At the PBEsol level, ordered Hf0.5Ti0.5O2 (space group No. 141) shows a volume per atom of 12.0 Å3/atom.

According to revPBE+D3(BJ), In2AlGaO6 (space group R3) has a volume per atom of 10.8 Å3/atom.

According to PBE, NbWO4 (space group No. 119) has a volume per atom of 11.4 Å3/atom.

According to r²SCAN, Na3AgO (space group No. 221) has a volume per atom of 19.2 Å3/atom.

At the PBE level, Na2LiGa3S3Se3 (space group No. 157) shows a volume per atom of 20.1 Å3/atom.

At the LDA level, HfSnGeSiO8 (space group No. 2) shows a volume per atom of 10.2 Å3/atom.

At the PET-OMAD-S (machine-learned potential) level, Au3Cu2BiIn2Sn (space group No. 156) shows a volume per atom of 21.6 Å3/atom.

At the SevenNet-l3i5 (machine-learned potential) level, ordered Zn0.25Cd0.75O (space group No. 215) shows a volume per atom of 15.8 Å3/atom.

According to PBE, CdSb2 (space group No. 33) has a volume per atom of 37.2 Å3/atom.

According to PBE, CoNiCuSn (space group No. 11) has a volume per atom of 13.5 Å3/atom.

At the PBEsol level, Lu2ScAlO6 (space group No. 146) shows a volume per atom of 11.6 Å3/atom.

According to PBE, LaPdRuSn2 (space group No. 119) has a volume per atom of 22.9 Å3/atom.

According to PBEsol, CsBa2 (space group No. 194) has a volume per atom of 63.1 Å3/atom.

According to MACE-MPA-0 (machine-learned potential), Si4C3Sn (space group No. 8) has a volume per atom of 14.3 Å3/atom.

According to PBE+D3(BJ), 3R-NbSe2 (space group R3m) has a volume per atom of 20.9 Å3/atom. As measured, it has a volume of 21.62 Å³/atom (diffraction).

According to PBE, InGa2ScO6 (space group No. 8) has a volume per atom of 12.3 Å3/atom.

According to PBEsol, HfZr2Si3O12 (space group No. 3) has a volume per atom of 15.6 Å3/atom.

At the rev-vdW-DF2 level, TiPtSSe3 (space group No. 12) shows a volume per atom of 21.3 Å3/atom.

At the PBEsol level, AlIn3GaP3As2 (space group Pm) shows a volume per atom of 24.3 Å3/atom.

At the PBE level, ordered HgSe0.4Te0.6 (space group No. 44) shows a volume per atom of 34.3 Å3/atom.

According to PBE, WAlBi (space group No. 107) has a volume per atom of 18.9 Å3/atom.

At the PBEsol level, TaNbV2O10 (space group No. 1) shows a volume per atom of 12.9 Å3/atom.

According to PBE, ordered Mg2Si0.25Ge0.75 (space group No. 221) has a volume per atom of 21.8 Å3/atom.

At the r²SCAN level, Ti2Mo5 (space group No. 12) shows a volume per atom of 15.7 Å3/atom.